Computed values

[OFR2] indium monoxide [I4/mmm]: cell volume per atom = 18.1 Å³ per atom
[DFT (r2SCAN)] Mg4STe3 [Amm2]: cell volume per atom = 30.7 Å³ per atom
[r2SCAN+D3(BJ)-ATM] K2LiAlH6 [Fm-3m], +0.8% biaxial strain in the (001) plane: cell volume per atom = 11.6 Å³ per atom
[DFT (PBEsol)] BeHgSn2As4 [I-42m]: cell volume per atom = 24.7 Å³ per atom
[DFT (LDA)] CaMgGe3 [Pmn21]: cell volume per atom = 23.8 Å³ per atom
[DFT (r2SCAN)] CuTlSe2 [P-4m2]: cell volume per atom = 25.7 Å³ per atom [experiment: CuTlSe2 (I-42d): volume 24.81 Å³/atom (diffraction)]
[DFT (PBEsol)] lithium cyanamide [R-3m]: cell volume per atom = 10.5 Å³ per atom [experiment: Li2CN2 (I4/mmm): volume 11.78 Å³/atom (diffraction)]
[DFT (PBEsol)] Nb2RuN [P-6m2]: cell volume per atom = 13.2 Å³ per atom
[hybrid DFT (HSE06)] Hf3Si2 [P4/mbm], +1% biaxial strain in the (001) plane: cell volume per atom = 18.3 Å³ per atom
[MACE-MPA-0+D3(BJ) (machine-learned potential)] Al2SeSH2 [P1]: cell volume per atom = 20.2 Å³ per atom
[DFT (PBEsol)] Na2Ga2SSe3 [C2]: cell volume per atom = 25.1 Å³ per atom
[hybrid DFT (HSE06)] ordered Cd0.4Zn0.6S0.2Te0.8 [R3m]: cell volume per atom = 29.5 Å³ per atom
[DFT (r2SCAN)] ordered Cd0.75Hg0.25Se0.5Te0.5 [P3m1]: cell volume per atom = 32.0 Å³ per atom
[PET-OMAD-S (machine-learned potential)] BeZnTe2 [Cm]: cell volume per atom = 24.9 Å³ per atom
[optB86b-vdW] Nb4VMo [P-3m1]: cell volume per atom = 16.6 Å³ per atom
[DFT (r2SCAN)] GeHfO4 [Cmmm]: cell volume per atom = 11.0 Å³ per atom [experiment: GeHfO4 (I41/a): volume 10.34 Å³/atom (diffraction)]
[DFT (PBEsol)] Sr4AsSbBr2 [P2/m]: cell volume per atom = 33.7 Å³ per atom
[DFT (LDA)] Si4C3Ge [I-42m], -0.8% uniaxial strain along [001]: cell volume per atom = 12.3 Å³ per atom
[DFT (PBEsol)] Mg5Zn2O7 [I4/mmm], pressure: 2.5 GPa: cell volume per atom = 9.3 Å³ per atom
[DFT (r2SCAN)] Ti3MnFe2 [P4/mmm]: cell volume per atom = 12.9 Å³ per atom
[DFT (PBEsol)] HfMoN2 [P312]: cell volume per atom = 10.7 Å³ per atom
[r2SCAN+D3(BJ)] MgVI4 [P2/m]: cell volume per atom = 33.3 Å³ per atom
[vdW-DF2] ordered AlAs0.2Sb0.8 [Imm2], pressure: 1 GPa: cell volume per atom = 30.5 Å³ per atom
[DFT (r2SCAN)] AuGa2AlSb4 [C2/m]: cell volume per atom = 24.0 Å³ per atom